- 2H-GaSb, +3.6% biaxial (0001) strain at constant perpendicular cell length: DFT-PBE computed electronic band gap 0.0 eV [expt.: GaSb (P63mc): band gap = 0.84 eV (nanostructure, monochromated valence EELS onset)]
- ordered Mg₀.₄Zn₀.₆O [R3m]: DFT (LDA) (remark: doubtful: it includes the strain energy of another functional's geometry) ΔEf -2.1 eV atom⁻¹
- laurite (RuS₂), [111] axis strained uniaxially by -3%: HSE06@PBE computed Eg^dir 2.003 eV [expt.: unstrained RuS2 (Pa-3): smallest direct gap = 1.85 eV]
- TiSnSe₄, isolated sheet: DFT-PBEsol WF 5.7 eV